RhSbO4 (P2/c)
functional: r²SCAN
E_form: -1.27 eV/atom

rhombohedral I2MnNi (R3m)
functional: r2SCAN+rVV10
E_form: -0.32 eV/atom

orthorhombic Na2Te4Zn3 (Ibam)
functional: r2SCAN+rVV10
E_form: -0.64 eV/atom

CaSiB3 (P4/mbm)
functional: r²SCAN
E_form: -0.41 eV/atom

cubic PtTm (Pm-3m)
functional: PBE
E_form: -1.26 eV/atom
observed: PtTm (phase not stated): formation enthalpy = -242 kJ/mol, or -1.254 eV/atom (298 K, high temperature calorimetry)

ilmenite CdTiO3 (R-3)
functional: HSE06
E_form: -2.39 eV/atom
observed: formation enthalpy = -1231 kJ/mol, or -2.551 eV/atom (298 K, Barin's thermochemical tables)

tetragonal AuF2K (I41/amd)
functional: r²SCAN
E_form: -1.74 eV/atom

monoclinic Ba3Mn3O7 (C2/c)
functional: r²SCAN
E_form: -2.48 eV/atom

orthorhombic CoO2Rb (Pna21)
functional: r2SCAN+U
E_form: -1.39 eV/atom

Ca2Fe7O12 (C2/m)
functional: r2SCAN+U
E_form: -1.93 eV/atom

cubic GaInTa6 (Pm-3)
functional: r²SCAN
E_form: -0.01 eV/atom

orthorhombic AuIK2O (Imma)
functional: PBE
E_form: -0.97 eV/atom

orthorhombic CoNa2O3 (Fddd)
functional: r2SCAN+U
E_form: -1.40 eV/atom

Eu2Pd5Cu (P4/mmm)
functional: r²SCAN
E_form: -0.51 eV/atom

orthorhombic Bi2Ge4LiMn6 (Amm2)
functional: r²SCAN
E_form: 0.00 eV/atom

rock-salt CsI
functional: r2SCAN+rVV10
E_form: -1.76 eV/atom
observed: CsI (B2, Pm-3m): formation enthalpy = -346.6 kJ/mol (298.15 K)

orthorhombic FeLuSi (Pnma), no spin
functional: r²SCAN
E_form: -0.44 eV/atom

G-phase Fe16Nb6Si7 (Fm-3m)
functional: r²SCAN
E_form: -0.31 eV/atom

Ce2O3 (P-3m1)
functional: r2SCAN+U
E_form: -3.77 eV/atom
observed: formation enthalpy = -1796.2 kJ/mol (298 K)

tetragonal BaGe2Ru2 (I4/mmm)
functional: r²SCAN
E_form: -0.51 eV/atom

tetragonal Co2NaS2 (I4/mmm)
functional: r²SCAN
E_form: -0.64 eV/atom

Be2H2PO3(H2PO2)2(OH) (P1)
functional: PBE
E_form: -1.47 eV/atom

CeNb4Ru5 (P4/m)
functional: r²SCAN
E_form: -0.22 eV/atom

monoclinic BiNdO6Sr2 (P21/c)
functional: r²SCAN
E_form: -2.58 eV/atom